DFT results

We ran r²SCAN on NpNi₂Ge₂ (I4/mmm) and found that its largest atomic moment is 3.67 μB, its magnetisation is 0.00 T, its size of the spin polarisation at Fermi level is 0.0 % and its lead of parallel spins over the best other order is -262 meV per magnetic atom. We ran r²SCAN on NiFeOF3 (C2/m) and found that its largest atomic moment is 3.81 μB, its magnetisation is 0.53 T and its lead of parallel spins over the best other order is -102 meV per magnetic atom. We ran r²SCAN on SrLaCuFeO₅ (Pmmm) and found that its largest atomic moment is 3.53 μB, its magnetisation is 0.00 T and its lead of parallel spins over the best other order is -131 meV per magnetic atom. We ran r²SCAN+U on SrCa₃FeO₅ (P2/m) and found that its largest atomic moment is 3.45 μB, its magnetisation is 0.00 T and its lead of parallel spins over the best other order is -15 meV per magnetic atom. We ran r²SCAN+U on PbCrO(BO₃) (Pnma) and found that its largest atomic moment is 2.39 μB, its magnetisation is 0.00 T and its lead of parallel spins over the best other order is -2 meV per magnetic atom. When CsKV₂Cl₆ (P6̄m2) is calculated with r²SCAN+rVV10, the largest atomic moment is 2.36 μB, the magnetisation is 0.00 T and the lead of parallel spins over the best other order is -169 meV per magnetic atom. When Mn₃VF₈ (Cmmm) is calculated with r²SCAN+U, the largest atomic moment is 4.26 μB, the magnetisation is 0.15 T and the lead of parallel spins over the best other order is -13 meV per magnetic atom. We ran r²SCAN+U on Mn₃InO₅ (R3m) and found that its largest atomic moment is 4.03 μB and its magnetisation is 0.00 T. When BaVO3 (Cmc21) is calculated with r²SCAN+U+rVV10 (remark: the magnetic order is undecided), the largest atomic moment is 0.73 μB, the magnetisation is 0.14 T and the lead of parallel spins over the best other order is 0.0 meV per magnetic atom. When Na₂NiFeO₄ (C2/m) is calculated with r²SCAN+U (remark: the magnetic order is undecided), the largest atomic moment is 4.01 μB, the magnetisation is 0.86 T and the lead of parallel spins over the best other order is 0.0 meV per magnetic atom. When LaMnSb2 (P4/nmm) is calculated with r²SCAN (remark: the magnetic order is undecided), the largest atomic moment is 4.17 μB, the magnetisation is 0.00 T, the size of the spin polarisation at Fermi level is 0.0 % and the lead of parallel spins over the best other order is -1 meV per magnetic atom. When GdCu2MnO6 (C2/m) is calculated with r²SCAN, the largest atomic moment is 6.84 μB, the magnetisation is 0.68 T, the size of the spin polarisation at Fermi level is 100 % and the lead of parallel spins over the best other order is 4 meV per magnetic atom. When La4Fe3O12 (C2) is calculated with r²SCAN+U (remark: the magnetic order is undecided), the largest atomic moment is 4.01 μB, the magnetisation is 0.09 T and the lead of parallel spins over the best other order is -10 meV per magnetic atom. We ran r²SCAN on MnPd2 (Pnma) and found that its largest atomic moment is 4.16 μB, its magnetisation is 0.00 T, its size of the spin polarisation at Fermi level is 0.0 % and its lead of parallel spins over the best other order is -88 meV per magnetic atom. In the lab, it shows an ordered moment of 4 μB (orthorhombic, powder, for Mn, sample with 32 at% Mn, neutron diffraction). We ran r²SCAN on Sr₂GeReO₆ (Fm3̄m) and found that its largest atomic moment is 1.39 μB, its magnetisation is 0.00 T and its lead of parallel spins over the best other order is -55.5 meV per magnetic atom. When Mg₂NiRh₄PtB₂ (P4/mbm) is calculated with r²SCAN, the largest atomic moment is 1.04 μB, the magnetisation is 0.14 T, the size of the spin polarisation at Fermi level is 12 % and the lead of parallel spins over the best other order is 21 meV per magnetic atom. We ran r²SCAN on HoMnO3 (P63cm) (remark: 4f moments left out; the magnetic order is undecided) and found that its largest atomic moment is 3.17 μB, its magnetisation is 0.26 T and its lead of parallel spins over the best other order is -46 meV per magnetic atom. We ran r²SCAN on NaMnAs (P-62m) and found that its largest atomic moment is 4.12 μB, its magnetisation is 0.00 T and its lead of parallel spins over the best other order is -177 meV per magnetic atom. Experiment gives NaMnAs (PbFCl type, P4/nmm) an ordered moment of 4.01 μB (for Mn, extrapolated to 0 K). When Ca₄FeO₅ (C2/m) is calculated with r²SCAN+U, the largest atomic moment is 3.48 μB, the magnetisation is 0.00 T and the lead of parallel spins over the best other order is -15 meV per magnetic atom. When Mg₄CoO₅ (I4/m) is calculated with r²SCAN, the largest atomic moment is 2.52 μB and the magnetisation is 0.00 T. We ran r²SCAN on Nb₃Mn₃C (I4₁md) and found that its largest atomic moment is 3.36 μB, its magnetisation is 0.26 T, its size of the spin polarisation at Fermi level is 11 % and its lead of parallel spins over the best other order is -135 meV per magnetic atom. When Fe2O3 (Pna21) is calculated with HSE06, the largest atomic moment is 3.94 μB, the magnetisation is 0.00 T and the lead of parallel spins over the best other order is -223 meV per magnetic atom. In the lab, Fe2O3 (Pna21) shows an ordered moment of 3.9 μB (nanostructure, for Fe, neutron powder diffraction at 200 K) and a saturation moment per atom of 0.09378 μB (nanostructure, 5 K, SQUID magnetometry). When PbMnO₃ (R3̄) is calculated with r²SCAN+U+rVV10, the largest atomic moment is 2.59 μB, the magnetisation is 0.00 T and the lead of parallel spins over the best other order is -2.5 meV per magnetic atom. When TaMoO₄ (C2/m) is calculated with r²SCAN, the largest atomic moment is 1.04 μB, the magnetisation is 0.00 T and the lead of parallel spins over the best other order is -171 meV per magnetic atom. We ran r²SCAN on Ba₂Mn₂O₅ (C2) and found that its largest atomic moment is 3.11 μB, its magnetisation is 0.00 T and its lead of parallel spins over the best other order is -86 meV per magnetic atom. We ran r²SCAN on Y₄MgP₃ (P6₃/mmc) and found that its largest atomic moment is 0.12 μB, its magnetisation is 0.05 T and its size of the spin polarisation at Fermi level is 24 %. When K₃MnSbCO₃ (P2₁) is calculated with r²SCAN, the largest atomic moment is 4.28 μB, the magnetisation is 0.00 T and the lead of parallel spins over the best other order is -264 meV per magnetic atom. When CrMoF₆ (Fm3̄m) is calculated with r²SCAN+U, the largest atomic moment is 2.38 μB, the magnetisation is 0.00 T and the lead of parallel spins over the best other order is -80 meV per magnetic atom. When NpAsTe (P4/nmm) is calculated with PBE, the largest atomic moment is 3.50 μB, the magnetisation is 0.00 T, the size of the spin polarisation at Fermi level is 0.0 % and the lead of parallel spins over the best other order is -3 meV per magnetic atom. We ran PBE on UMnC₂ (Pnma) and found that its largest atomic moment is 1.01 μB, its magnetisation is 0.28 T, its size of the spin polarisation at Fermi level is 21 % and its lead of parallel spins over the best other order is 5 meV per magnetic atom. When ZrMn₂Co₂P₂ (Pnnm) is calculated with r²SCAN (remark: the magnetic order is undecided), the largest atomic moment is 2.95 μB, the magnetisation is 1.04 T, the size of the spin polarisation at Fermi level is 13 % and the lead of parallel spins over the best other order is 2 meV per magnetic atom. When Li₄Co₇O₁₄ (C2/m) is calculated with r²SCAN+U, the largest atomic moment is 1.03 μB, the magnetisation is 0.00 T and the lead of parallel spins over the best other order is -17 meV per magnetic atom.